wurtzite InN by DFT (LDA) -> frequency of the lowest Γ-point optical mode (negative values denote imaginary frequencies) 85.29 cm⁻¹
K2TaNbO6 [R3m], -1.5% biaxial strain parallel to (0001) by DFT-PBE -> energy relative to the unstrained structure 5.684 meV/atom, mean in-plane stress σ∥ (positive = tensile) -4.775 GPa
MgScSe2I [P2/m] by DFT-PBEsol -> CBM effective mass 0.74 m_0
VO2 [I4/mmm] by DFT-PBE -> atomic volume 23.7 Å3/atom [lab value: VO2 (P21/c): volume 9.84 Å³/atom (diffraction)]
GeSi7C7Sn [P3m1], -1% uniaxial strain along [0001] by DFT-PBEsol -> atomic volume 11.9 Å3/atom
In5PAs2Sb2 [Imm2], +3% biaxial strain parallel to (001) by MACE-MPA-0+D3(BJ) (machine-learned potential) -> energy relative to the unstrained structure 7.756 meV/atom, mean in-plane stress σ∥ (positive = tensile) 1.356 GPa
SnGe [I212121], -1.6% biaxial strain parallel to (001) by GFN1-xTB (tight binding) -> energy relative to the unstrained structure 3.399 meV/atom, mean in-plane stress σ∥ (positive = tensile) -1.241 GPa
CdHgTe2 [P3m1] by MS2 -> calculated E_gap 0.00 eV
Ge11C [P3m1], +1.6% biaxial strain parallel to (0001) by GFN1-xTB (tight binding) -> atomic volume 22.9 Å3/atom
Ga5AlSb6 [P3m1] by DFT-PBE -> enthalpy of formation -0.16 eV per atom
CrTiCN [P4/mmm], -1% uniaxial strain along [100] by DFT (LDA) (remark: not the ground state) -> net spin moment 0.34 μB/atom
NbWS4, 2D sheet, +2% in-plane uniaxial strain perpendicular to the shortest lattice vector by DFT-PBE -> N(E) within ~0.2 eV of EF 0.445 states/eV per atom
W2SeTe3 [P3m1], +1.2% biaxial strain parallel to (0001) by GW (G₀W₀@PBEsol) -> calculated E_gap 0.84 eV
ScGaO3 [Cm] by SevenNet-l3i5 (machine-learned potential) -> enthalpy of formation -2.61 eV per atom
HfZr5N6 [P-6m2] by MACE-MPA-0 (machine-learned potential) -> atomic volume 12.2 Å3/atom
GaAl3As4 [Cm] by GLLB-SC -> CBM effective mass 0.17 m_0
PbSi3C2Ge2 [Cmm2] by DFT-PBE -> enthalpy of formation 0.45 eV per atom
FePt [Pm-3m] by DFT (r2SCAN) (remark: not the ground state) -> N(E) within ~0.2 eV of EF 1.077 states/eV per atom, average vF 3.585 10⁵ m/s, spin polarization ratio near the Fermi energy -74.14 %, maximum local spin moment 3.280 μ_B [lab value: FePt (chemically ordered): ordered moment 2.8 μB (for Fe, neutron diffraction)]
HgZnS2 [P3m1], uniaxial strain ∥ [11-20]: +3%, transverse dimensions constant by SevenNet-l3i5 (machine-learned potential) -> energy relative to the unstrained structure 4.881 meV/atom, σ_uniaxial (tensile > 0) 2.166 GPa
dhcp Co by DFT (r2SCAN) -> atomic volume 10.7 Å3/atom [lab value: Co (Fm-3m): volume 11.13 Å³/atom (diffraction)]
Ag2I3 [R-3c], P = 1.5 GPa by rSCAN -> calculated E_gap 0.00 eV
HoCr2Mn4Sn6 [Cmm2] by DFT-PBE -> a-axis length 5.417 Å, cell length b 9.494 Å, lattice constant c 9.029 Å
RuIr2NbO8 [Cmm2], -1% biaxial strain parallel to (001) by DFT-PBEsol -> d_max from Ir to its first coordination shell 2.062 Å, strain along the (001) plane normal 1.016 %
BiRu2AsO6 [R3], P = 3 GPa by rev-vdW-DF2 -> atomic volume 11.8 Å3/atom